r2SCAN with the gap of HSE06, with independent particles predicts that Mg2C3 in C2/m has a highest principal refractive index n_max (1550 nm) of 3.32.

DFT-HSE06 predicts that Ca3Al2Si3O12 in Ia-3d has an average volume per atom of 10.4 Å³/atom. In the lab, it shows a volume of 10.39 Å³/atom (293 K, diffraction).

phonons at Γ and the response to a field (r2SCAN) gives Zn2PI in I-42d a static relative permittivity supplied to AMSET of 12.4 and an effective polar-optical-phonon (POP) energy of 16 meV.

r2SCAN+U gives VCrMgO4 in Imma a formation energy of -2.65 eV atom⁻¹.

r2SCAN+rVV10 gives the (1 0 0) InKO surface in C2/m an E_surf of 0.35 J/m^2.

Meep, on r2SCAN with the gap of HSE06 gives Ta3K2Cl9 in C2/m a wire-grid polarisation extinction ratio for 365 nm light of 10.2 dB and a WGP transmittance at 365 nm of 76 %.

r2SCANh gives sodium zinc orthosilicate (Na2ZnSiO4) in Pc a magnetic moment per atom of 0.00 μB per atom.

DFT-HSE06 predicts that CoTi2O10P2 in P21/c (remark: without scattering by spins) has a κ_L along a at 300 K (HSE06, BTE) of 5.14 W/mK, a HSE06 phonon thermal conductivity in the b direction at 300 K from Boltzmann transport theory of 4.28 W/mK, a component of the lattice thermal conductivity tensor along c at 300 K (DFT-HSE06, BTE) of 4.08 W/mK, an orientation-averaged phonon thermal conductivity at 300 K excluding phonon-isotope scattering (BTE with the HSE06 hybrid functional) of 4.62 W/mK and a HSE06 BTE lattice thermal conductivity κ_L in the best-conducting direction at 300 K of 5.47 W/mK.

DFT-r2SCAN gives Sb3Te2 in P-3m1 a transport spin polarisation P_t (negative for minority spin) of 0.00 %, a lowest Drude plasma frequency in any crystal direction of 0.40 eV, a free-carrier plasma frequency along the direction where it is highest of 0.66 eV, a ρλ of 606.2 10⁻¹⁶ Ω m², a ρ × λ (best axis) of 483.2 10⁻¹⁶ Ω m² and an RMS Fermi velocity v_F,rms of 3.72 10⁵ m/s.

Slack's formula on r2SCAN+rVV10's elastic constants gives chalcopyrite silver gallium diselenide a Slack-model lattice thermal conductivity κ_L at 300 K of 0.627 W/mK. As measured, it has a thermal conductivity of 1.1 W/(m K) (295 K, earlier value).

derived from AMSET without the carriers' screening of phonons (r2SCAN's bands fitted to HSE06's, with spin-orbit coupling), and from the phonons' Boltzmann equation (r2SCAN+rVV10) gives CdCa3O4 in Cmmm a peak n-type ZT at 900 K with the lattice thermal conductivity scaled from 300 K of 0.055.

r2SCAN, from the optical spectrum gives Ti3ZrN in Pm-3m a plasma frequency of the Drude term of 4.08 eV.

r2SCAN+rVV10 gives SnHfSe3 in Pnma a density ρ of 6.61 g/cm3, an E_hull (compound itself excluded from the hull) of 1 meV atom⁻¹ and a cohesion energy of 4.77 eV atom⁻¹.

HSEsol predicts that InSbTe3 in R3m has an average volume per atom of 31.2 Å³/atom.

DFT-HSE06 predicts that nitratine (NaNO3) in R-3c has a magnetic moment per atom of 0.00 μB per atom.

r2SCAN0 gives β-gallia in C2/m an average volume per atom of 10.3 Å³/atom. In experiments on it, the volume is 10.44 Å³/atom (273 K, diffraction).

DFT-r2SCAN predicts that Nd2Cu2Hg in Cmmm has a bulk modulus B_0 of 68 GPa.

DFT-r2SCAN gives Ti4O5 in I4/m a formation energy of -2.95 eV atom⁻¹.

DFT-r2SCAN predicts that the (0 1 0) InMg2AsN4 surface in Pmn21 has an E_surf of 1.35 J/m^2.

r2SCAN, of the electrons alone, at long wavelengths gives Sb2TeS2 in R3m a linear birefringence of 1.392 and a n of 4.537.

r2SCAN+rVV10 gives the (0 1 0) surface plane of laffittite (HgAgAsS3) an ionization energy of 5.79 eV.

DFT-r2SCAN gives CrV2S4 in C2/m a density ρ of 4.08 g/cm3, an E_hull (compound itself excluded from the hull) of 16 meV atom⁻¹, a cohesion energy of 4.73 eV atom⁻¹ and a density of states at the Fermi level of 0.03 per eV per atom.

DFT-HSE06 predicts that alpha-GaAsO4 in P3121 has a magnetic moment per atom of 0.00 μB per atom.

r2SCAN, for the best-conducting or the mean polarisation predicts that Au2Mg5Ba in Immm has a first plasmon energy E_p (best-conducting or mean polarisation) of 9.13 eV.

DFT-r2SCAN predicts that Nb4CaO8 in Cm has a bulk modulus B_0 of 177 GPa.

DFT-r2SCAN gives Y3SnC in Pm-3m an elastic shear modulus of 68 GPa and an elastic modulus of 161 GPa.

DFT-r2SCAN gives the (0 1 0) VZrO4 surface in C2/c an ionization energy of 5.65 eV.

r2SCAN with independent particles and HSE06's gap, at long wavelengths gives ZnMoO4 in P-1 a static birefringence Δn (IPA) of 0.021 and a zero-frequency IPA refractive index n(0) of 1.94.

DFT-HSE06 gives orthorhombic scandium(III) molybdate a static dielectric constant of 8.6.

DFT-r2SCAN predicts that Sn3PdLa in I4mm has an elastic shear modulus of 20 GPa and an elastic modulus of 55 GPa.

r2SCAN+rVV10 gives MnSmCsSe3 in Cmcm a density ρ of 5.13 g/cm3 and an E_hull (compound itself excluded from the hull) of -2 meV atom⁻¹.

r2SCAN+rVV10 predicts that the (3 1 1) ordered AlSb0.75As0.25 surface in P-43m has an E_surf of 0.92 J/m^2.